Simulation summary

| Formula | Space group | Case | Functional | Remark | Result | measured |
|---|---|---|---|---|---|---|
| Y2Sc2AlN5 | R3m | - | BLYP | - | calculated widest band gap in the vicinity of the Fermi level 0.224 eV; calculated occupied-unoccupied gap 0.224 eV | - |
| SrC2N2S2 | C2/c | - | HSE06@PBE | - | calculated widest band gap in the vicinity of the Fermi level 4.910 eV; calculated occupied-unoccupied gap 4.910 eV | - |
| ordered AlAs0.5Sb0.5 | Cm | neutral antimony vacancy defect (site 1 of 2), periodic cell with 32 atoms | r2SCAN | - | calculated widest band gap in the vicinity of the Fermi level 0.586 eV; calculated occupied-unoccupied gap 0.481 eV | - |
| WSSe | Cm | - | rev-vdW-DF2 | - | calculated widest band gap in the vicinity of the Fermi level 0.796 eV; calculated occupied-unoccupied gap 0.796 eV | WSSe (P3m1): optical gap = 1.9 eV (film, 1 layer, 0 K, photoluminescence) |
| WS2 (tungsten disulfide) | - | neutral antisite sulfur on the tungsten sublattice in a sheet, periodic cell with 36 atoms | GFN1-xTB (tight binding) | doubtful | calculated widest band gap in the vicinity of the Fermi level 0.689 eV | - |
| BiSbTe3 | R3m | neutral bismuth vacancy defect, periodic cell with 35 atoms | HSEsol | - | calculated widest band gap in the vicinity of the Fermi level 0.447 eV; total spin magnetic moment of the cell 1 μB; largest on-site spin moment 0.113 μB | - |
| Sc2InN3 | Immm | neutral Sc-on-In antisite, under +2.4% of biaxial strain in the (001) plane ({110} on the underlying cubic axes), 30-atom cell | PBE | - | calculated widest band gap in the vicinity of the Fermi level 0.943 eV; calculated occupied-unoccupied gap 0.943 eV | - |
| zinc blende cadmium telluride | F-43m | - | HSE06+D3(BJ) | - | calculated widest band gap in the vicinity of the Fermi level 1.422 eV; calculated occupied-unoccupied gap 1.422 eV | band gap = 1.47 eV (zinc blende, 298 K) |